Simulation summary

ScCu<sub>2</sub>InO<sub>4</sub> in C2/m, No. 12, (010) biaxial strain, ε<sub>∥</sub> = -4.5%, ε<sub>⊥</sub> = 0 by DFT (LDA) => conduction-band effective mass 0.50 mₑ
PtInGa in F-43m, No. 216 by PET-OMAD-S (machine-learned potential) => minimum optical phonon frequency ω<sub>min</sub> at the Γ point (imaginary modes negative) 133.0 1/cm
wurtzite InAs in P6<sub>3</sub>mc, No. 186 by GFN1-xTB (tight binding) => elastic stiffness coefficient c<sub>44</sub> 11.08 GPa, ν<sub>VRH</sub> 0.375, empirical Vickers hardness estimate 2.187 GPa, longitudinal wave velocity of the polycrystalline aggregate 3.599 km s⁻¹, v<sub>t</sub> (polycrystal) 1.608 km s⁻¹, Debye temperature from elastic wave velocities 177.6 K; vs measured: InAs (F-43m): Poisson's ratio 0.3, microindentation hardness 380 kgf/mm², longitudinal speed of sound 4.2 km/s, transverse speed of sound 2.35 km/s; InAs (cubic, F-43m): Debye temperature 251 K
GeSi5C6 in P3m1 by DFT-PBE => harmonic mean of the directional hole effective masses 0.596 mₑ
In<sub>2</sub>GaNSb<sub>2</sub> in P3m1, No. 156 by PET-MAD-S 1.6 (machine-learned potential) => elastic stiffness coefficient c<sub>44</sub> 22.82 GPa, ν<sub>VRH</sub> 0.331, longitudinal wave velocity of the polycrystalline aggregate 3.801 km s⁻¹, v<sub>t</sub> (polycrystal) 1.911 km s⁻¹, Debye temperature from elastic wave velocities 215.8 K
ordered Ge<sub>0.125</sub>Sn<sub>0.875</sub> in P-43m, No. 215, -0.8% strain applied along the [110] axis by PET-OMat-S (machine-learned potential) => average volume per atom 35.0 Å³/atom
Na2Mn2AsSb in P4mm, +2.4% uniaxial strain along [110] by DFT-PBEsol => mean transverse normal strain -0.513 %
CsRbTiCl6 in F-43m by DFT-PBE => ν<sub>VRH</sub> 0.288, longitudinal wave velocity of the polycrystalline aggregate 2.388 km s⁻¹, v<sub>t</sub> (polycrystal) 1.303 km s⁻¹, Debye temperature from elastic wave velocities 137.2 K
Hg2ZnS2Se in I-4m2 by Stillinger-Weber (force field) => isotropic shear modulus μ (Hill approximation) 18.80 GPa, polycrystalline Young's modulus (Hill) 51.56 GPa, elastic stiffness coefficient c<sub>11</sub> 103.8 GPa, elastic stiffness coefficient c<sub>12</sub> 45.47 GPa, elastic stiffness coefficient c<sub>13</sub> 54.13 GPa, elastic stiffness coefficient c<sub>33</sub> 87.28 GPa
Al<sub>5</sub>Sb<sub>4</sub>Bi in R3m, No. 160 by DFT-PBEsol => average volume per atom 29.8 Å³/atom
NbTiSe<sub>3</sub>Te in P3m1, No. 156, biaxial ε<sub>∥</sub> = -1.5%, (0001) plane by rev-vdW-DF2 => average volume per atom 22.2 Å³/atom
orthorhombic GeS in Pnma, No. 62, -1% strain applied along the [001] axis by DFT (LDA) => conduction-band effective mass 0.19 mₑ
Mo<sub>2</sub>Co in Fm-3m, No. 225, at p = 16 GPa by DFT-PBEsol => near-Fermi-level density of states (DOS, window half-width ≈ 0.2 eV) 1.162 states/eV per atom
Na₄AsBr in #139, -2% (001) biaxial strain by DFT (LDA) (remark: without LO-TO splitting) => top zone-centre optical mode 232 1/cm
PbMnI4 in R-3m, +1% biaxial strain in the (0001) plane, other dimensions held by DFT (LDA) => magnetization M 0.83 μ_B/atom
Pb7Se6Te in C2/m by DFT-PBEsol => ρ 8.368 g/cc, average nearest-neighbor distance 3.056 Å, cell length a 18.96 Å, cell parameter along the b axis 4.351 Å, cell length c 10.65 Å, ∠(a, c) of the conventional cell 112.0 deg
tetragonal SiS<sub>2</sub> by revPBE+D3(BJ) (remark: doubtful: it relaxed to a cell whose proportions differ from the given one's by over 8%) => average volume per atom 19.9 Å³/atom; vs measured: volume 21.34 Å³/atom (diffraction)
Ge3SiO8 in P2/m, +2% biaxial strain in the (100) plane by rigid-ion Morse (force field) => average volume per atom 9.3 Å³/atom
Ca3Au8 in Im-3m, at 6 GPa by DFT-PBEsol => near-Fermi-level density of states (DOS, window half-width ≈ 0.4 eV) 0.410 states/eV per atom
InSe, atomically thin sheet by DFT-PBEsol => cell length a 3.991 Å, average nearest-neighbor distance 2.639 Å, thickness between the outermost atoms 5.343 Å
Nb<sub>2</sub>CTi in R-3m, No. 166 by SevenNet-0 (machine-learned potential) => average volume per atom 15.1 Å³/atom
NiSi<sub>2</sub> in Fm-3m, No. 225, biaxial ε<sub>∥</sub> = +1%, (110) plane by DFT-PBEsol => ρ 4.822 g/cc, average nearest-neighbor distance 2.335 Å, min. Ni–1NN distance 2.335 Å, maximum first-shell bond length around nickel 2.349 Å, ε<sub>⊥</sub> (normal to the (110) plane) -0.925 %; vs measured: unstrained NiSi2 (Fm-3m): density 4.8 g/cm³ (300 K)
HfPdAl in F-43m, No. 216, in the HfAuAl lattice by PET-OMat-S (machine-learned potential) => isotropic shear modulus μ (Hill approximation) 13.49 GPa, polycrystalline Young's modulus (Hill) 38.83 GPa, elastic stiffness coefficient c<sub>11</sub> 130.9 GPa, elastic stiffness coefficient c<sub>12</sub> 94.21 GPa, elastic stiffness coefficient c<sub>44</sub> 10.96 GPa, ν<sub>VRH</sub> 0.439
CoCu2Al in P4mm by DFT-PBEsol => average volume per atom 11.5 Å³/atom